Formula & Space group & System & Functional & Remark & Result & experiment \\
\hline
NaLaSn₂O₆ & Imm2, orthorhombic & - & GGA-PBEsol & doubtful & hole effective mass (harmonic mean over directions) 1.774 mₑ & - \\
YScIn2N4 & Fmmm & - & DFT-LDA & - & conduction-band effective mass 0.19 mₑ & - \\
CoCd₂TeO₆ & Fm3̄m, cubic & - & GGA-PBEsol & - & density of states N(E) averaged over approximately E_F ± 0.2 eV 0.601 states/eV per atom; spin polarization around the Fermi energy -90.54 %; maximum local spin moment 2.591 Bohr magnetons & - \\
TiNb₃Si₂C₆ & P3m1, trigonal & - & GGA-PBEsol & doubtful: it includes the strain energy of another functional's geometry & formation energy 0.01 eV per atom & - \\
Mo₂S₃Se & P3m1, trigonal & - & GFN1-xTB (tight binding) & doubtful: it relaxed to a cell whose proportions differ from the given one's by over 8% & mean atomic volume 18.5 Å3/atom & - \\
Sr₃Hf₃Al₁₆ & C2/m, monoclinic & (001) biaxial strain, ε_∥ = -3%, ε_⊥ = 0 & GGA-PBE & - & mean NN distance 2.673 Å; d_min(Al–first shell) 2.482 Å; maximum distance from Al to its first-shell neighbors 3.302 Å & - \\
TaNb₂VO₁₀ & Pm, monoclinic & +1.5% [100] uniaxial strain & r2SCAN+D3(BJ) & - & lattice parameter along the a axis 6.665 Å; unit-cell edge length b 3.733 Å; c 6.692 Å; calculated density 5.762 g/cm3; mean NN distance 1.818 Å; d_min(Ta–first shell) 1.810 Å & - \\
GeTe & P6₃/mmc, hexagonal & - & rev-vdW-DF2 & - & formation energy -0.07 eV per atom & GeTe (R3m): formation enthalpy = -33.4 kJ/mol (298 K) \\
monoclinic Cu₂GeS₃ & Cc, monoclinic & - & PBEsol+D3(BJ) & doubtful: the gap is so narrow that the bands may be inverted & conduction-band effective mass 0.08 mₑ & - \\
Ga₃NO₃ & R3̄m, rhombohedral & uniaxially strained by +2% along [112̄0], zero transverse strain & GGA-PBE & - & E(ε) − E(0) 3.990 meV per atom; σ (uniaxial, tension positive) 6.207 GPa & - \\
MnAu2 & I4/mmm & +3% biaxial strain in the (001) plane, other dimensions held & revPBE & - & calculated bandgap energy 0.00 eV & - \\
anti-NiAs-type NbN & - & +1% [0001] uniaxial strain & MACE-MPA-0 (machine-learned potential) & - & mean atomic volume 10.9 Å3/atom & unstrained NbN (P63/mmc): volume = 10.55 Å³/atom (diffraction) \\
C40 TaSi₂ & - & +3% [11̄00] uniaxial strain & r2SCAN meta-GGA & - & lattice parameter along the a axis 4.885 Å; c 6.528 Å; calculated density 8.910 g/cm3; mean NN distance 2.566 Å; d_min(Ta–first shell) 2.599 Å; maximum distance from Ta to its first-shell neighbors 2.925 Å & unstrained TaSi2 (CrSi2 type, P6222): a = 4.782, c = 6.565 Å; unstrained TaSi2 (hexagonal, P6222): density = 9.14 g/cm³ (theoretical density) \\
GdRe₂B₂ & Fddd, orthorhombic & - & PBE+U & - & magnetization M 1.41 μB/atom & - \\
HfTaC₂ & P4̄m2, tetragonal & -1% (100) biaxial strain & PET-OMat-S (machine-learned potential) & - & mean atomic volume 14.8 Å3/atom & - \\
B1 LiCl & - & pressurized to 1.5 GPa & GLLB-SC & doubtful & hole effective mass (harmonic mean over directions) 1.232 mₑ & - \\